DFT results

With PBE0@PBE, we obtain for rhombohedral Ag₂TaNbO₆ (space group R3, No. 146) a computed VBM–CBM gap of 4.35 eV.
Calculations on tetragonal Au₄HfS₄ (space group I4̄2m, No. 121) with DFT (PBEsol) (remark: doubtful: so small a gap may close between the k-points) yield a computed VBM–CBM gap of 0.03 eV.
With DFT (PBEsol), we obtain for hexagonal Mg₂Ni (space group P6₂22, No. 180) (+2.4% (101̄0) biaxial strain) a lattice constant c of 13.37 Å, a crystallographic density Dx of 3.465 g/cm3, a mean nearest-neighbour distance of 2.631 Å, a minimum first-shell coordination distance d_min of Ni of 2.556 Å, a d_max from Ni to its first coordination shell of 2.721 Å and an out-of-plane strain ε⊥ for the (101̄0) orientation of -1.650 %. Experimentally, unstrained Mg2Ni (hexagonal, P6222) has a = 5.19, c = 13.22 Å and a density of 3.43 g/cm³ (calculated from unit cell).
Calculations on EuGe2-type calcium disilicide with WC yield a mean density of states in a window of roughly ±0.2 eV centred on EF of 0.196 states/eV per atom and an average electron speed at the Fermi level of 6.445 10⁵ m/s.
With DFT (PBEsol), we obtain for tetragonal YBi₂O₄Cl (space group P4/mmm, No. 123) (+0.75% (110) biaxial strain) an out-of-plane strain ε⊥ for the (110) orientation of -0.265 %.
Calculations on monoclinic Cd₄Sb₆ICl (space group C2, No. 5) with PET-OMat-S (machine-learned potential) (remark: without LO-TO splitting) yield a highest phonon wavenumber at q = 0 (without LO–TO splitting) of 176 cm^-1.
Calculations on orthorhombic In₃AlN₂Sb₂ (space group Cmm2, No. 35) with DFT (PBEsol) yield a mean density of states in a window of roughly ±0.2 eV centred on EF of 0.272 states/eV per atom.
Calculations on trigonal HfZrSnO₆ (space group P3m1, No. 156) with vdW-DF-cx (remark: doubtful: it includes the strain energy of another functional's geometry) yield a heat of formation of -2.97 eV/atom.
Calculations on hexagonal CrNb₃S₆ (space group P6₃22, No. 182) with DFT (PBEsol) yield an a of 5.711 Å, a lattice constant c of 11.89 Å, a crystallographic density Dx of 5.175 g/cm3, a mean nearest-neighbour distance of 2.393 Å, a minimum first-shell coordination distance d_min of S of 2.365 Å and a d_max from S to its first coordination shell of 2.488 Å. In the lab, it shows a = 5.74, c = 12.108 Å (sqrt3 x sqrt3 Cr-intercalated 2H-NbS2, 293 K, single crystal X-ray diffraction).
With DFT (LDA), we obtain for monoclinic Fe₃Se₄ (triiron tetraselenide) (space group C2/m, No. 12) (FM ordering) a mean density of states in a window of roughly ±0.4 eV centred on EF of 0.978 states/eV per atom, a spin polarization P close to the Fermi level of -13.62 % and a maximum spin magnetic moment on a single atom of 0.930 μB. Experimentally, Fe3Se4 (monoclinic, pseudo NiAs type, C2/m) has an ordered moment of 2.89 μB (powder, for Fe, 4.2 K, Fe(1) site, 2(c), neutron diffraction).
With HSE06+D3(BJ), we obtain for BiSbSeTe2 (space group P21/m) (+2.4% biaxial strain in the (010) plane) a computed VBM–CBM gap of 0.38 eV.
Calculations on tetragonal ZnSiBi₂ (space group P4/mmm, No. 123) with vdW-DF yield a heat of formation of 0.45 eV/atom.